Compound  Symmetry  Case  Theory  Remark  Result  expt.
Ta2AsPO10  C2  -  r²SCAN  -  enthalpy of formation -2.53 eV atom⁻¹  -
ordered Cd0.25Zn0.75O  P3m1  -  GGA-PBEsol  -  cell volume per atom 12.8 Å^3/atom  -
LaPd2Sb2  P4/nmm  -  DFT-LDA  -  mean density of states in a window of roughly ±0.4 eV centred on EF 0.391 states/eV per atom  -
rhombohedral BiAlO3  R3c  -  GGA-PBE  doubtful: it includes the strain energy of another functional's geometry  enthalpy of formation -2.06 eV atom⁻¹  -
AlCu  R-3m  (11-20) surface, 4.1 Å film  GGA-PBEsol  -  calculated VBM–CBM gap 0.00 eV  bulk AlCu (C2/m): band gap 0 eV (metallic, no gap)
HfTi5N6  P2/m  W substituting for Ti (site 3 of 3), 10% W doping  GGA-PBEsol  -  a-axis lattice constant 5.233 Å; unit-cell edge length b 3.023 Å; lattice constant c 7.384 Å; mean dopant-site bond length (CN = 6) 2.139 Å; volume change per atom 0.529 %  -
C  -  Li at a substitutional site in a sheet, 3.12% Li doping  r²SCAN  -  geometric thickness (center to center of the outermost atoms) 1.579 Å; mean dopant-site bond length (CN = 3) 2.068 Å; relative change in area per atom 0.812 %  -
B1 MgO  -  (110) slab, 9.0 Å thick layer  GGA-PBE  -  surface energy 2.13 J/m2  MgO (Fm-3m): mean surface energy 1 J/m² (298 K, in vacuum)
B33 ZrNi  Cmcm  -  DFT-LDA  -  mean density of states in a window of roughly ±0.2 eV centred on EF 0.714 states/eV per atom; average band velocity magnitude at EF 3.055 10⁵ m/s  -
Si3C  P-4m2  -  r²SCAN  -  a-axis lattice constant 3.428 Å; lattice constant c 4.999 Å  -
TiIrO3  R3c  -  GGA-PBE  -  mean density of states in a window of roughly ±0.4 eV centred on EF 0.573 states/eV per atom; spin polarization near the Fermi level 53.05 %; maximum spin magnetic moment on a single atom 0.390 Bohr magnetons  -
L10 NiPt  P4/mmm  neutral Pt vacancy, 32-atom cell, Pt-rich  r²SCAN  doubtful: it includes the strain energy of another functional's geometry  defect formation enthalpy ΔHf 1.98 eV  -
ordered Sn0.5Ge0.5S2  -  neutral S vacancy in a sheet, cell size N_atoms = 24  HSE06@PBE  -  calculated maximum gap around the Fermi energy 1.385 eV; calculated ε(lowest unoccupied) − ε(highest occupied) 1.385 eV  -
CuPt-ordered GaAlAs2  R3m  (11-20) surface, 14.0 Å film  r²SCAN  -  E_vac − E_CBM 4.30 eV  -
In2Al3As4Sb  R3m  (11-20) surface, 8.4 Å film  GGA-PBEsol  -  surface energy 0.60 J/m2  -
W2Cr5  C2/m  (110) surface, 8.0 Å film  GGA-PBEsol  doubtful  average nearest-neighbor distance 2.370 Å; height difference between the highest and lowest nuclei in the film 6.902 Å; minimum nearest-neighbour distance 2.288 Å  -
Mo6C5  C2/m  B substituting for C (site 2 of 3), substituted fraction x = 1/15  r²SCAN  -  a-axis lattice constant 5.372 Å; unit-cell edge length b 9.369 Å; lattice constant c 5.312 Å; mean dopant-site bond length (CN = 6) 2.200 Å; volume change per atom 0.545 %  -
BaCa2NBi  P4/mmm  -  GGA-PBEsol  -  density ρ 5.459 g/cm³; average nearest-neighbor distance 2.734 Å; a-axis lattice constant 4.960 Å; lattice constant c 5.446 Å; Ba–neighbour distance averaged over the 2 closest atoms 2.723 Å; Ca–neighbour distance averaged over the 2 closest atoms 2.480 Å  -
LiMg2Ag  Fm-3m  -  revTPSS  -  mean density of states in a window of roughly ±0.4 eV centred on EF 0.318 states/eV per atom  -
Sb2Se3  Pnma  two-dimensional crystal, 2-layer slab  rev-vdW-DF2  -  ionization potential (IP) 5.33 eV  Sb2Se3 (orthorhombic, Pbnm setting, Pnma): ionisation energy 5.13 eV ((100) face, XPS valence band edge and secondary electron cut-off)
ordered Hg0.5Zn0.5S  P3m1  neutral Zn vacancy (site 2 of 3), cell size N_atoms = 36  GGA-PBE  doubtful: the moment doesn't fit the electron count, so bands are partly filled on this k-mesh  calculated maximum gap around the Fermi energy 0.324 eV; calculated ε(lowest unoccupied) − ε(highest occupied) 0.000 eV  -
TaVRu2  P4/mmm  (110) surface, 6.2 Å film  rSCAN  doubtful: it includes the strain energy of another functional's geometry  surface energy 2.77 J/m2  -
monoclinic GaAlO3  C2/m  (001) slab, 11.0 Å thick layer  SCAN  doubtful: it includes the strain energy of another functional's geometry  surface energy 2.34 J/m2  -
BiSbSeTe2  P1  neutral Se vacancy (next to 2 Bi and 1 Sb), 30-atom cell  HSE06@PBE  -  calculated maximum gap around the Fermi energy 0.505 eV; calculated ε(lowest unoccupied) − ε(highest occupied) 0.505 eV  -
In  Fm-3m  -  r²SCAN+D4  -  mean density of states in a window of roughly ±0.2 eV centred on EF 0.415 states/eV per atom; average band velocity magnitude at EF 15.57 10⁵ m/s  -
MnSiSb2  P3m1  (11-20) surface, 5.9 Å film  MACE-MPA-0 (machine-learned potential)  -  surface energy 0.23 J/m2  -
MnP2GeSe6  C2  sheet, 2 layers  rev-vdW-DF2  -  E_vac − E_CBM 4.61 eV  -
MgSnN2  R3m  -  HSE  -  calculated VBM–CBM gap 0.70 eV  MgSnN2 (alloy, Fm-3m): band gap 2.3 eV
Ga3P2As  P1  neutral P vacancy (site 3 of 4), 24-atom supercell, referenced to the pure elements  r²SCAN  doubtful: it includes the strain energy of another functional's geometry  defect formation enthalpy ΔHf 3.59 eV  -
ordered Sn0.2Si0.3Ge0.5  Cm  -  r²SCAN  -  a-axis lattice constant 7.074 Å; unit-cell edge length b 20.35 Å; lattice constant c 4.072 Å  -
NiFe  -  film with its surfaces parallel to the (101) planes, approximately 10 Å thick, {111} in cubic notation, with aluminum replacing the outermost iron  r²SCAN  -  work function 4.73 eV  -
RuNiAgAl2  I4mm  -  PET-OMat-S (machine-learned potential)  -  bulk modulus K 142 GPa  -